Simulation summary

Ti3C2 (space group P-3m1, No. 164) by LDA => calculated band-gap energy 0.00 eV
InGa2BP4 (space group R3m), -0.5% biaxial strain in the (0001) plane by LDA (remark: doubtful: the gap is so narrow that the bands may be crossed or inverted) => calculated band-gap energy 0.11 eV
hcp lead, initially HCP by r2SCAN => electronic density of states near the Fermi level (within about 0.2 eV) 0.531 states/eV per atom, mean Fermi velocity ⟨v_F⟩ 12.08 10⁵ m/s, shear modulus (VRH average) 11.15 GPa, E_VRH 30.88 GPa, ν_H 0.385, polycrystalline P-wave velocity 2.314 km/s [experimental value: Pb (Fm-3m): shear modulus = 5.4 GPa (polycrystal, rolled), Poisson's ratio = 0.44 (cast), longitudinal speed of sound = 2.25 km/s; Pb (fcc, Fm-3m): Young's modulus = 16 GPa (298 K)]
Ga2C (space group P-3m1, No. 164) by r2SCAN => in-plane ρ_0 × λ (⊥ c) 15.91 10⁻¹⁶ Ω m², (ρλ)_c 12.85 10⁻¹⁶ Ω m²
LaPtPdAu (space group Pmmm, No. 47) by PBEsol+SOC => electronic density of states near the Fermi level (within about 0.2 eV) 0.280 states/eV per atom, mean Fermi velocity ⟨v_F⟩ 4.591 10⁵ m/s
ordered ZnS0.5Te0.5 (space group P3m1, No. 156), uniaxial strain ∥ [11-20]: +1% by HSE06 (remark: without LO-TO splitting) => top zone-centre optical mode 324 cm⁻¹
Ni2PtAu9 (space group C2/m, No. 12) by PET-OMat-S (machine-learned potential) => formation energy per atom 0.05 eV/atom
ordered Hf0.5Ti0.5C (space group Pmmn, No. 59) by PBEsol => θ_D from elastic constants 648.8 K
KTlS (space group P3m1), on the lattice of RbTlS by r2SCAN => average nearest-neighbor distance 2.965 Å, K-site bond length averaged over the 3 nearest neighbours 3.091 Å
cubic cesium tantalate by LDA => calculated minimum vertical band gap 1.714 eV
CsNa2BN2 (space group I4/mmm, No. 139) by r2SCAN => D_calc 3.635 g cm⁻³, average nearest-neighbor distance 2.040 Å, a 4.503 Å, unit-cell parameter c 9.809 Å, Cs-site bond length averaged over the 20 nearest neighbours 3.351 Å
ordered LiCl0.75Br0.25 (space group Pm-3m, No. 221), biaxially strained by +2.4% in the (001) plane by HSE06 (remark: without LO-TO splitting) => top zone-centre optical mode 319 cm⁻¹
TiAu2Sn (space group P4/mmm, No. 123) by r2SCAN => intrinsic resistivity at 300 K 34.3 μΩ-cm
Sr2PtO4 (space group Cmmm, No. 65) by PBEsol => formation energy per atom -1.94 eV/atom
CsRbGeBr3Cl (space group I4mm) by PBEsol => c33 32.55 GPa, c44 3.75 GPa, highest phonon frequency at q = 0 for the cell used in the calculation 162.4 cm⁻¹, ν_H 0.317, polycrystalline P-wave velocity 2.721 km/s, speed of sound (shear waves, polycrystal) 1.408 km/s
Sr2CaPbTe4 (space group P2/m) by PBEsol => shear modulus (VRH average) 22.47 GPa, E_VRH 56.54 GPa, ν_H 0.258, polycrystalline P-wave velocity 3.495 km/s, speed of sound (shear waves, polycrystal) 1.996 km/s
Cs2ThPbSeS3 (space group Pm, No. 6) by HSE06 => electron effective mass m* 0.62 m₀
InBN2 (space group P-4m2, No. 115) by PBEsol on HSE06 bands with spin–orbit coupling => 300 K ab-plane hole mobility μ_h 83.20 cm²/Vs, μ_h,c (300 K) 76.34 cm²/Vs, longitudinal hole mobility μ_h (along the stress, T = 300 K) 76.34 cm²/Vs, average hole mobility perpendicular to the stress at 300 K 83.20 cm²/Vs
Ga2CS (space group I-42d, No. 122), (100) plane strained biaxially by -3.6%, remaining dimensions unchanged by PBEsol => average in-plane normal stress (+ tensile, − compressive) -10.88 GPa
LaAuO2 (space group R-3m), at 12 GPa by HISS => calculated minimum vertical band gap 3.972 eV
HgMn3STe3 (space group C2, No. 5) by PBEsol => electron effective mass m* 0.30 m₀
Mo2Ge (space group P-31m, No. 162) by HSE06 (remark: doubtful: it relaxed to a cell whose proportions differ from the given one's by over 8%) => atomic volume 18.3 Å³ per atom
ordered PbS0.6Se0.4 (space group R-3m, No. 166), uniaxial strain ∥ [0001]: -3% by PBEsol => strain energy 3.717 meV per atom, tension-positive uniaxial stress -1.438 GPa
Al4BAs5 (space group R3m, No. 160) by GFN1-xTB (tight binding) => lowest optical phonon frequency at Γ (imaginary shown as negative) 21.52 cm⁻¹
RuCuAl2 (space group Cmme, No. 67) by PBEsol (remark: without LO-TO splitting) => top zone-centre optical mode 493 cm⁻¹
ordered Ga0.2Al0.8As (space group I-4m2, No. 119) by GFN1-xTB (tight binding) (remark: without LO-TO splitting) => top zone-centre optical mode 369 cm⁻¹
NaGaSnO4 (space group I-4, No. 82) by r2SCAN => atomic volume 15.9 Å³ per atom
ordered ZrSe0.5S0.5 (space group Imma, No. 74) by HSE06 => formation energy per atom -1.48 eV/atom
KBiS2 (potassium bismuth sulfide) (space group R3m, No. 160), under an applied pressure of 3 GPa by PBEsol => atomic volume 25.1 Å³ per atom [experimental value: KBiS2 (R-3m) at ambient pressure: volume = 27.18 Å³/atom (293 K, diffraction)]
ZrTi2AgN (space group P4/mmm, No. 123), +2% [110] uniaxial strain, lateral dimensions fixed by r2SCAN => lowest optical phonon frequency at Γ (imaginary shown as negative) 115.2 cm⁻¹
Ti4Ga3Si5 (space group Cm, No. 8) by WC => electronic density of states near the Fermi level (within about 0.4 eV) 0.441 states/eV per atom
Y3SbSe2 (space group Immm, No. 71) by HSE06 => formation energy per atom -1.79 eV/atom